Computed values

We ran r2SCAN meta-GGA on LiBSiO4 [I-4] and found that its theoretical direct band gap is 7.786 eV.

When BP [#42] is calculated with HSE06 hybrid DFT, the theoretical direct band gap is 1.327 eV. Experimentally, BP (F-43m) has a smallest direct gap of 4.25 eV (film, photo- and electroreflectance).

We ran GW (G₀W₀@PBE) on ordered Cd0.5Zn0.5Se [#115] and found that its theoretical direct band gap is 1.571 eV. In experiments on Cd0.5Zn0.5Se (alloy, F-43m), the band gap is 2.1 eV (experimental value quoted from Adachi's 2009 compilation).

We ran HSE06@PBE on beta-HGaO2 [Pmn21] and found that its theoretical direct band gap is 5.095 eV. Experiment gives HGaO2 (Pnma) a band gap of 5.27 eV (film).

We ran GW (G₀W₀@PBE) on tetragonal TiPbO3 [#99] and found that its theoretical direct band gap is 4.011 eV.

When ordered Sn0.25Si0.25Ge0.5 [#115] is calculated with rSCAN, the theoretical direct band gap is 0.302 eV.

When TiSiC2 [#156] is calculated with MS2, the theoretical direct band gap is 1.227 eV.

When NaHF2 [#166] (at p = 6 GPa) is calculated with PBE0, the theoretical direct band gap is 10.60 eV.

When B3 ZnO (+2.25% (001) biaxial strain, out-of-plane dimension fixed) is calculated with HSE06 hybrid DFT, the theoretical direct band gap is 2.256 eV. Experimentally, unstrained ZnO (zinc blende, F-43m) has a band gap of 3.27 eV.

When ZnMg2O3 [#139] (biaxially strained by +0.75% in the (001) plane) is calculated with HSE06@PBE, the theoretical direct band gap is 5.013 eV.

When zinc-blende AlP (biaxially strained by -0.5% in the (001) plane) is calculated with GW (G₀W₀@PBE), the theoretical direct band gap is 4.188 eV. Experiment gives unstrained AlP (F-43m) a smallest direct gap of 3.62 eV (experimental value from Madelung's handbook).

We ran HSE06@PBE on CsBr2F [#123] (biaxially strained by +3% in the (001) plane) and found that its theoretical direct band gap is 3.222 eV.

We ran WC on B1 SrS and found that its theoretical direct band gap is 2.781 eV. In experiments on it, the smallest direct gap is 4.83 eV (NaCl type, single crystal, 2 K, direct gap at X point).

When CaCN2 [R-3m] (+3% uniaxial strain along [0001]) is calculated with HSE06@PBE, the theoretical direct band gap is 5.537 eV.

We ran GGA-PBEsol on 2H-GaAgO2 [#194] and found that its theoretical direct band gap is 1.839 eV. When GaAgO2 (β, Pna21) is measured, the band gap is 2.1 eV.

When zinc-blende InP [F-43m] (-0.75% uniaxial strain along [001]) is calculated with GW (G₀W₀@LDA), the theoretical direct band gap is 1.226 eV. In experiments on unstrained InP (cubic (-43m), F-43m), the band gap is 1.35 eV.

We ran GGA-PBE on GaScY2N4 [#166] and found that its theoretical direct band gap is 1.413 eV.

We ran GW (G₀W₀@PBE) on rock-salt LiCl [Fm-3m] (-3% biaxial strain in the (110) plane) and found that its theoretical direct band gap is 9.014 eV. In the lab, unstrained LiCl (rock salt, Fm-3m) shows a band gap of 9.4 eV (mostly low-temperature values).

We ran HSE06@PBE on scheelite WSrO4 and found that its theoretical direct band gap is 6.215 eV.

When nitratine (NaNO3) [R-3c] is calculated with PBE0@PBE, the theoretical direct band gap is 6.325 eV.

When ordered In0.5Ga0.5N [#156] (same cell size and shape as InAlN2) is calculated with r2SCAN meta-GGA, the theoretical direct band gap is 0.824 eV. In experiments on In0.5Ga0.5N (alloy, wurtzite, P63mc), the band gap is 1.75 eV (film, 295 K, optical absorption).

When GaBPSb [#156] (biaxially strained by +3% in the (0001) plane) is calculated with PBEsol+D3(BJ), the theoretical direct band gap is 0.505 eV.

When 6H-SiC [#186] (+1.5% uniaxial strain parallel to [0001]) is calculated with r2SCAN meta-GGA, the theoretical direct band gap is 3.534 eV. As measured, unstrained SiC (cubic, F-43m) has a smallest direct gap of 6.0 eV (300 K).

We ran GW (G₀W₀@PBE) on NaCl-type LiI (uniaxial ε_[001] = +2%, ε_⊥ = 0) and found that its theoretical direct band gap is 6.139 eV. Experimentally, unstrained LiI (Fm-3m) has a band gap of 5.9 eV.